Simulation summary

Within DFT-LDA, monoclinic BiAsSe in C2/m (under an applied pressure of 0.5 GPa) is found to have a lowest q = 0 optical phonon frequency ν_opt (minus sign if imaginary) of -43.78 cm⁻¹.
Ba4PC in P2/m was studied in GGA-PBEsol, where its θD from the mean sound velocity equals 104.3 K.
Within GGA-PBEsol, rhombohedral BaCrF6 in R-3m (ε_biax = +1% in the (0001) plane, all other strains zero) is found to have a theoretical VBM–CBM gap of 0.00 eV.
Within rVV10, monoclinic PbCl4 in C2/c is found to have a V/N of 29.1 Å³ per atom. In the lab, it shows a volume of 30.40 Å³/atom (150 K, diffraction).
Within GGA-PBEsol, trigonal MgBe2As2 in P-3m1 is found to have a V/N of 15.7 Å³ per atom.
Within DD-r²SCANH, triclinic Al2Si2S3O3 in P1 is found to have a theoretical min. direct gap of 4.660 eV.
Within GGA-PBEsol, orthorhombic Sc2HfS4 in Cmmm is found to have a V/N of 18.9 Å³ per atom.
TiRuCu in I4mm was studied in HSE, where its theoretical VBM–CBM gap equals 0.00 eV.
trigonal BaTa2O6 in P-31m ((11-20)-plane biaxial strain: +3%) was studied in mBJ, where its theoretical min. direct gap equals 5.785 eV. Measurements on unstrained BaTa2O6 (tetragonal, P4/mbm) find a band gap of 3.8 eV.
Within r²SCAN, monoclinic CoNi3Mn2 in P2/m (with the lattice vectors of CoNi3Al2) (remark: without LO-TO splitting) is found to have a top zone-centre optical mode of 312 cm⁻¹.
cubic Be4Se3O in P-43m was studied in rSCAN, where its theoretical VBM–CBM gap equals 2.05 eV.
Within r²SCAN, tetragonal ordered Mg0.4Cd0.2Zn0.4S in I-4m2 is found to have a lowest q = 0 optical phonon frequency ν_opt (minus sign if imaginary) of 52.93 cm⁻¹, an average κL at room temperature of 10.22 W m-1 K-1, a lattice thermal conductivity κ⊥ (normal to c) at room temperature of 12.02 W m-1 K-1 and an orientation-averaged phonon thermal conductivity at room temperature for isotopically pure material of 10.67 W m-1 K-1.
Within HSE, tetragonal TiPtRu2 in P4/mmm is found to have a V/N of 14.1 Å³ per atom.
Within TM, Y3NiIn2Al3 in P-62m is found to have an electronic density of states near the Fermi level (within about 0.2 eV) of 0.347 states/eV per atom.
rhombohedral RbLaTl2Br6 in R3 was studied in MACE-MPA-0 (machine-learned potential), where its E_f equals -1.68 eV/atom.
monoclinic In2Ga2N3Sb in Pm was studied in GGA-PBEsol, where its V/N equals 16.9 Å³ per atom.
B1 ScS (uniaxial [110] strain of +3.6%) was studied in AM05, where its V/N equals 17.3 Å³ per atom. In experiments on unstrained ScS (Fm-3m), the volume is 17.23 Å³/atom (diffraction).
Within HSE, orthorhombic Mn2SnS4 in Cmmm (+0.75% shear deformation between [010] and [100]) is found to have a lowest q = 0 optical phonon frequency ν_opt (minus sign if imaginary) of 73.54 cm⁻¹.
tetragonal YZrBi in P4/nmm was studied in WC (remark: doubtful: it includes the strain energy of another functional's geometry), where its E_f equals -0.65 eV/atom.
orthorhombic V5Ge in Cmmm was studied in DFT-LDA, where its electronic density of states near the Fermi level (within about 0.4 eV) equals 1.032 states/eV per atom.
Within DFT-LDA, orthorhombic Pt2Co5NiGe4 in Fmm2 (remark: doubtful: it includes the strain energy of another functional's geometry) is found to have an E_f of -0.21 eV/atom.
tetragonal ordered Cd0.25Hg0.25Zn0.5Te in I-4 was studied in r²SCAN+D3(BJ), where its electron effective mass equals 0.08 mₑ.
Within GGA-PBEsol, monoclinic Ba4AsSbBr2 in P2/m (remark: doubtful) is found to have an average ε∞ of 6.829 and a n_avg (long-wavelength limit, mean over directions) of 2.613.
Within GGA-PBEsol, Hf2GaN in R3m (at 7.5 GPa) is found to have an ab-plane electron-phonon resistivity at room temperature of 16.73 micro-ohm cm, a c-axis ρe-ph at room temperature of 30.93 micro-ohm cm, an electron-phonon mass enhancement parameter λ of 0.321 and an electron mean free path (EMFP) at room temperature of 8.242 nm.
2H-MoTe2 in P63/mmc (under an applied pressure of 2 GPa) was studied in DFT-LDA, where its theoretical min. direct gap equals 1.020 eV. Measurements on MoTe2 (P63/mmc) at ambient pressure find a smallest direct gap of 1.06 eV (spectroscopic ellipsometry).
Within HSE, monoclinic Cu2TiSe3 in C2/m (with the lattice vectors of Cu2HfSe3) is found to have a theoretical min. direct gap of 1.206 eV.
BaLaPd2P2 in P-3m1 (at 1.5 GPa) was studied in r²SCAN+SOC, where its electronic density of states near the Fermi level (within about 0.2 eV) equals 0.246 states/eV per atom.
Within r²SCAN, scheelite-type CaMoO4 in I41/a is found to have a GH of 41.17 GPa, an E_Hill of 106.3 GPa, a stiffness matrix element C11 of 151.4 GPa, a stiffness matrix element C12 of 66.22 GPa, a stiffness matrix element C13 of 49.96 GPa and a stiffness matrix element C33 of 133.6 GPa. Experiment gives CaMoO4 (I41/a) a shear modulus of 39.9 GPa (powellite, single crystal, 298 K, isotropic average), a Young's modulus of 103 GPa, a C11 of 144 GPa (powellite, single crystal, 298 K), a C12 of 64.8 GPa (single crystal, 293 K), a C13 of 46.6 GPa (tetragonal, single crystal, 298 K) and a C33 of 126.5 GPa (single crystal).
Within r²SCAN+D3(BJ)-ATM, AuAgCl6 in R-3 (-0.5% biaxial strain in the (0001) plane) is found to have a V/N of 23.5 Å³ per atom.
Within r²SCAN, orthorhombic ordered Ba0.5Sr0.5CaGe in Pmn21 (remark: without LO-TO splitting) is found to have a top zone-centre optical mode of 192 cm⁻¹.
TiTaNbAl5 in P4/mmm was studied in WC, where its theoretical VBM–CBM gap equals 0.00 eV.
L12 Fe3Pt in Pm-3m (-3% biaxial strain in the (111) plane) was studied in SCAN, where its net magnetic moment μ equals 2.30 μB per atom. When unstrained Fe0.75Pt0.25 (Pm-3m) is measured, the saturation moment per atom is 2.15 μB.